{"formula": "4H-silicon carbide", "sg": "P63mc, hexagonal", "case": "+3% biaxial strain in the (0001) plane", "xc": "Tersoff (force field)", "energy relative to the unstrained structure [meV per atom]": 32.36, "avg. in-plane stress (+ = tension) [GPa]": 15.77}
{"formula": "MnP-type chromium phosphide", "case": "+1.5% biaxial strain in the (001) plane", "xc": "PBEsol", "cell volume per atom [Å^3/atom]": 12.0, "experimental value": "unstrained CrP (Pnma): volume = 12.47 Å³/atom (diffraction)"}
{"formula": "Al3GaN4", "sg": "P-4m2, tetragonal", "case": "-1.2% biaxial strain in the (110) plane", "xc": "r²SCAN", "energy relative to the unstrained structure [meV per atom]": 3.071, "avg. in-plane stress (+ = tension) [GPa]": -3.731}
{"formula": "tetragonal BaFe2As2", "sg": "I4/mmm", "case": "+1.6% uniaxial strain along [001], other dimensions held", "xc": "PET-OMat-S (machine-learned potential)", "energy relative to the unstrained structure [meV per atom]": 1.017, "longitudinal stress in uniaxial tension (+) or compression (−) [GPa]": 0.935}
{"formula": "AlGaS3", "sg": "R32, rhombohedral", "xc": "MACE-MPA-0+D3(BJ) (machine-learned potential)", "heat of formation [eV atom⁻¹]": -0.89}
{"formula": "Cu2AgCo", "sg": "C2/m, monoclinic", "case": "+1% biaxial strain in the (001) plane", "xc": "MACE-MPA-0 (machine-learned potential)", "cell volume per atom [Å^3/atom]": 13.5}
{"formula": "CsCl-type MgRh", "sg": "Pm-3m", "xc": "PBE", "remark": "doubtful", "near-Fermi-level density of states (DOS, window half-width ≈ 0.2 eV) [states/eV per atom]": 0.636}
{"formula": "Ca2FeNbO6", "sg": "P4/mmm", "xc": "PBEsol", "total magnetic moment per atom [μ_B/atom]": 0.33}
{"formula": "Cd3S2Se", "sg": "I-4m2, tetragonal", "xc": "PBEsol", "cell volume per atom [Å^3/atom]": 25.7}
{"formula": "fluorite-type cobalt disilicide", "sg": "Fm-3m, cubic", "case": "-3% biaxial strain in the (001) plane", "xc": "AM05", "cell volume per atom [Å^3/atom]": 12.2, "experimental value": "unstrained CoSi2 (Fm-3m): volume = 12.87 Å³/atom (diffraction)"}
{"formula": "TiSi3O8", "sg": "R3m, rhombohedral", "xc": "LDA", "cell volume per atom [Å^3/atom]": 18.5}
{"formula": "TiHf2N3", "sg": "Immm, orthorhombic", "case": "-3% biaxial strain in the (010) plane", "xc": "PBEsol", "unit-cell edge length a [Å]": 3.031, "b lattice parameter [Å]": 4.465, "c-axis length [Å]": 9.073, "crystal density [g/cc]": 12.09, "mean nearest-neighbour (NN) spacing [Å]": 2.124, "shortest center-to-vertex distance in the Ti coordination polyhedron [Å]": 2.109}
{"formula": "LiInTe2 (lithium indium telluride)", "sg": "R-3m, rhombohedral", "xc": "r2SCAN+SOC", "cell volume per atom [Å^3/atom]": 27.5}
{"formula": "Nb3Hf5", "sg": "Pm, monoclinic", "xc": "PBEsol", "near-Fermi-level density of states (DOS, window half-width ≈ 0.2 eV) [states/eV per atom]": 1.131}
{"formula": "ZrCl4", "sg": "P2/c", "case": "+1.2% biaxial strain in the (010) plane", "xc": "PBE+D3(BJ)", "cell volume per atom [Å^3/atom]": 28.0, "experimental value": "unstrained ZrCl4 (P2/c): volume = 27.82 Å³/atom (diffraction)"}
{"formula": "PtHfSe10", "case": "2D sheet", "xc": "HSE06", "remark": "doubtful: this k-mesh is coarse for a metal", "vacuum work function [eV]": 5.54}
{"formula": "Ga3NiDy", "sg": "Cmcm, orthorhombic", "xc": "PBE", "heat of formation [eV atom⁻¹]": -0.57}
{"formula": "RuCoSi2", "sg": "P21", "case": "+1.2% shear strain between [010] and [100]", "xc": "PBE", "near-Fermi-level density of states (DOS, window half-width ≈ 0.2 eV) [states/eV per atom]": 0.320, "spin polarization ratio near the Fermi energy [%]": -19.91, "highest spin magnetic moment among all atomic sites [Bohr magnetons]": 0.826}
{"formula": "La2ScAlO6", "sg": "P4/mmm", "xc": "HSEsol", "calculated electronic band gap [eV]": 4.28}
{"formula": "PbGaFe2Pr", "sg": "I4mm, tetragonal", "xc": "LAK", "remark": "not the ground state; 4f levels left out", "calculated electronic band gap [eV]": 0.00}
{"formula": "Zn3Mg4O7", "sg": "R-3m, rhombohedral", "case": "R-3m order with 14% unlike pairs", "xc": "PBE", "heat of formation [eV atom⁻¹]": -2.11}
{"formula": "PtFe3", "sg": "R-3m, rhombohedral", "xc": "LDA", "near-Fermi-level density of states (DOS, window half-width ≈ 0.2 eV) [states/eV per atom]": 0.933, "Fermi velocity averaged over the Fermi surface [10⁵ m/s]": 3.529, "spin polarization ratio near the Fermi energy [%]": -33.50, "highest spin magnetic moment among all atomic sites [Bohr magnetons]": 2.568, "experimental value": "PtFe3 (ordered fcc, Pm-3m): ordered moment = 2.7 μB (for Fe)"}
{"formula": "GeC (germanium carbide)", "sg": "P3m1, trigonal", "case": "-1.5% biaxial strain in the (0001) plane", "xc": "GFN1-xTB (tight binding)", "lowest Γ-point phonon frequency excluding acoustic modes (imaginary reported as negative) [1/cm]": 87.46}
{"formula": "Nb2PbSrO6", "sg": "P4/mmm, tetragonal", "case": "+3% biaxial strain in the (001) plane, other dimensions held", "xc": "optB88-vdW", "near-Fermi-level density of states (DOS, window half-width ≈ 0.2 eV) [states/eV per atom]": 0.348, "energy relative to the unstrained structure [meV per atom]": 29.94, "avg. in-plane stress (+ = tension) [GPa]": 10.81}